Task: estimate the PET-MAD-S 1.6+D3(BJ) (machine-learned potential) result for orthorhombic W2Se3Te (Imm2).
Answer: lowest optical phonon at the zone centre (negative if imaginary) 16.66 cm⁻¹

Task: estimate the MACE-MPA-0 (machine-learned potential) result for trigonal Sn3Pd3Cu2Au4 (P3m1).
Answer: lowest optical phonon at the zone centre (negative if imaginary) 26.37 cm⁻¹

Task: estimate the DFT-PBE result for trigonal GeSi5 (P31m) (on the lattice of SnSi5).
Answer: lowest optical phonon at the zone centre (negative if imaginary) 99.37 cm⁻¹

Task: estimate the PET-OMat-S (machine-learned potential) result for a 2D sheet of WTeSe (+0.75% biaxial strain in its plane).
Answer: lowest optical phonon at the zone centre (negative if imaginary) 76.46 cm⁻¹

Q: What does DFT-PBE give for tetragonal SnO2 (P42/nmc) (on the lattice of ZrO2)?
A: The lowest optical phonon at the zone centre (negative if imaginary) is -75.66 cm⁻¹.

Q: What does PET-MAD-S 1.6 (machine-learned potential) give for monoclinic In5BN6 (Cm)?
A: The lowest optical phonon at the zone centre (negative if imaginary) is -476.9 cm⁻¹.

Q: What does DFT-PBE give for tetragonal Hg4CdS5 (I-4m2)?
A: The lowest optical phonon at the zone centre (negative if imaginary) is 23.66 cm⁻¹.

Task: estimate the MACE-MPA-0 (machine-learned potential) result for orthorhombic MoTi (Cmmm) (+2% uniaxial strain along [001]).
Answer: lowest optical phonon at the zone centre (negative if imaginary) 166.1 cm⁻¹

Q: What does DFT-r2SCAN give for Cd4Se3Te (P3m1) (-3% uniaxial strain along [0001])?
A: The lowest optical phonon at the zone centre (negative if imaginary) is 23.89 cm⁻¹.

Task: estimate the DFT-PBEsol result for GaAlP2 (P3m1) (-3% uniaxial strain along [11-20], other dimensions held).
Answer: lowest optical phonon at the zone centre (negative if imaginary) 82.30 cm⁻¹, mean electronic relative permittivity 9.392 and long-wavelength refractive index (mean over directions) 3.065

Q: What does DFT-PBEsol give for matlockite (PbFCl) (P4/nmm) (-3% uniaxial strain along [001])?
A: The lowest optical phonon at the zone centre (negative if imaginary) is 46.83 cm⁻¹, the mean electronic relative permittivity is 4.822, the long-wavelength refractive index (mean over directions) is 2.196 and the birefringence (extraordinary less ordinary index) is -0.103.
In experiments on unstrained PbFCl (P4/nmm), the refractive index is 2.15 (single crystal, at 420 nm).

Q: What does MACE-MPA-0 (machine-learned potential) give for Al2NP (R3m) (-1.5% biaxial strain in the (0001) plane)?
A: The lowest optical phonon at the zone centre (negative if imaginary) is 155.6 cm⁻¹.

Task: estimate the DFT (LDA) result for wurtzite BeTe (P63mc).
Answer: lowest optical phonon at the zone centre (negative if imaginary) 66.95 cm⁻¹ and mean electronic relative permittivity 7.536
Experiment gives BeTe (F-43m) an electronic permittivity of 6.9.

Task: estimate the MACE-MPA-0 (machine-learned potential) result for tetragonal NbP (I41md) (at 5 GPa).
Answer: lowest optical phonon at the zone centre (negative if imaginary) 147.9 cm⁻¹

Q: What does DFT-PBE give for hexagonal LaSi2 (P6/mmm) (on the lattice of LaGa2)?
A: The lowest optical phonon at the zone centre (negative if imaginary) is 83.85 cm⁻¹.

Task: estimate the DFT-r2SCAN result for cubic Cs2GeF6 (Fm-3m) (on the lattice of Cs2SiF6).
Answer: lowest optical phonon at the zone centre (negative if imaginary) 69.06 cm⁻¹, mean electronic relative permittivity 2.051, long-wavelength refractive index (mean over directions) 1.432 and birefringence (extraordinary less ordinary index) 0.000

Task: estimate the MACE-MPA-0 (machine-learned potential) result for monoclinic Nb3HfSi3Ge (Pm).
Answer: lowest optical phonon at the zone centre (negative if imaginary) 85.82 cm⁻¹

Task: estimate the DFT-PBE result for rhombohedral SnMgN2 (R-3m).
Answer: lowest optical phonon at the zone centre (negative if imaginary) 69.22 cm⁻¹

Q: What does PET-OMat-S (machine-learned potential) give for tetragonal VSr2SbO6 (P4/mmm)?
A: The lowest optical phonon at the zone centre (negative if imaginary) is -131.8 cm⁻¹.

Task: estimate the DFT-r2SCAN result for cubic NiVSi (F-43m).
Answer: lowest optical phonon at the zone centre (negative if imaginary) 273.6 cm⁻¹

Q: What does AM05 give for SrMgO2 (P4/mmm)?
A: The lowest optical phonon at the zone centre (negative if imaginary) is -235.3 cm⁻¹.

Q: What does DFT-PBEsol give for hexagonal Y3CuS3TeSe (P-6)?
A: The lowest optical phonon at the zone centre (negative if imaginary) is 10.15 cm⁻¹.

Q: What does PET-OMat-S+D3(BJ) (machine-learned potential) give for orthorhombic HfSnO4 (Cmmm) (on the lattice of SnGeO4)?
A: The lowest optical phonon at the zone centre (negative if imaginary) is -162.2 cm⁻¹.

Task: estimate the MACE-MPA-0 (machine-learned potential) result for La2Ag3Au3Al4 (Amm2).
Answer: lowest optical phonon at the zone centre (negative if imaginary) 26.81 cm⁻¹

Q: What does MACE-MPA-0 (machine-learned potential) give for tetragonal AlCuAg2 (P4/mmm)?
A: The lowest optical phonon at the zone centre (negative if imaginary) is 80.52 cm⁻¹.

Task: estimate the PET-OMat-S (machine-learned potential) result for trigonal YLaS3 (P3m1).
Answer: lowest optical phonon at the zone centre (negative if imaginary) 76.33 cm⁻¹

Q: What does DFT-PBEsol give for Mo3C2Si (P63/mmc)?
A: The lowest optical phonon at the zone centre (negative if imaginary) is 66.93 cm⁻¹.

Task: estimate the DFT-PBE result for orthorhombic TiZrO4 (Cmmm) (+1.6% biaxial strain in the (100) plane, other dimensions held).
Answer: lowest optical phonon at the zone centre (negative if imaginary) -264.7 cm⁻¹, mean electronic relative permittivity 6.513 and long-wavelength refractive index (mean over directions) 2.552
As measured, TiZrO4 (Pbcn) has a refractive index of 2.2 (film, at 500 nm).

Task: estimate the DFT (LDA) result for tetragonal Sn2GeSi (P-4m2) (at 6 GPa).
Answer: lowest optical phonon at the zone centre (negative if imaginary) 48.62 cm⁻¹

Task: estimate the DFT-r2SCAN result for tetragonal AlCoRuTa (P4mm) (at 6 GPa).
Answer: lowest optical phonon at the zone centre (negative if imaginary) 151.0 cm⁻¹

Q: What does DFT-PBEsol give for CsCl-type LaAg (Pm-3m) (+2% biaxial strain in the (001) plane)?
A: The lowest optical phonon at the zone centre (negative if imaginary) is 100.5 cm⁻¹.

Q: What does DFT-r2SCAN give for B2 AlRu (+2% biaxial strain in the (111) plane)?
A: The lowest optical phonon at the zone centre (negative if imaginary) is 291.8 cm⁻¹.